Computed values

## ScRh₂NiB (P4/mmm, no. 123)
PBEsol results
calculated band gap: 0.00 eV

## Rb₃CdH₅ (I4/mcm, no. 140)
revM06 results
calculated band gap: 5.66 eV

## chalcopyrite silver thioaluminate (I4̄2d, no. 122), (110) biaxial strain, ε = +2.4%
HSE06 results
calculated band gap: 3.07 eV
lab value: unstrained AgAlS2 (I-42d): band gap = 3.13 eV (single crystal, room-temperature gap)

## Sr₂SCl₂ (R3̄m, no. 166)
B1WC results
calculated band gap: 4.89 eV

## CN₂OS₂ (P2₁2₁2₁, no. 19), at 1 gigapascals
DD-r2SCANH results
calculated band gap: 4.47 eV

## TiNbVW (F-43m), -0.75% biaxial strain in the (001) plane
r2SCAN results
calculated band gap: 0.00 eV

## ordered In₀.₄Al₀.₆As (I4̄m2, no. 119), at 2 gigapascals
rMS-RPBEl results
calculated band gap: 1.27 eV

## PtZn₃ (P4/mmm, no. 123)
HSE06 results
calculated band gap: 0.00 eV

## Sr₂Rh₃Zn (R3̄m, no. 166)
r2SCAN+SOC results
calculated band gap: 0.00 eV

## h-boron nitride, under +1.5% shear between [0001] and [11̄00]
LDA results
calculated band gap: 4.00 eV
lab value: unstrained BN (hexagonal, P63/mmc): band gap = 5.95 eV (single crystal, direct)

## WRh7 (Fm-3m)
HSE06 results
calculated band gap: 0.00 eV

## SrMg₂PtGa (I4mm, no. 107)
HSE06 results
calculated band gap: 0.00 eV

## tetragonal yttrium orthoniobate (I4₁/a, no. 88)
revPBE0 results
calculated band gap: 6.25 eV
lab value: YNbO4 (monoclinic fergusonite, C2/c): band gap = 4.56 eV (powder, 300 K, diffuse reflectance)

## HfFeIrAl (F4̄3m, no. 216), in the HfFeIrIn lattice
revTPSS results
calculated band gap: 0.21 eV

## Mo₂H (C2/m, no. 12)
HSEsol results
calculated band gap: 0.00 eV

## Mg₃ZrIr₄ (P4/mmm, no. 123), in the Mg₃TaIr₄ lattice
HSE06 results
calculated band gap: 0.00 eV

## CuIn3As2Se2 (P-4m2)
LDA results
calculated band gap: 0.00 eV

## ZrTe (P4/nmm), -1.2% biaxial strain in the (001) plane
HISS results
calculated band gap: 0.00 eV

## indium orthotantalate (Cmmm, no. 65)
HSE06 results
calculated band gap: 4.14 eV

## stannite-type CuMn2InSe4 (I-42m)
HSE06 results
calculated band gap: 1.90 eV

## B₃N₂P (I4̄m2, no. 119), (110) biaxial strain, ε = -0.75%
GFN1-xTB (tight binding) results
calculated band gap: 3.22 eV

## CuCdScS₃ (Cm, no. 8), in the CuCdGaS₃ lattice
HSE06 results
calculated band gap: 2.56 eV

## Al₂B₂P₃As (P3m1, no. 156), under +4.5% shear between [0001] and [112̄0]
PBEsol results
calculated band gap: 0.00 eV

## GaAl3P2As2 (Amm2), at 2 GPa
revM06 results
calculated band gap: 3.21 eV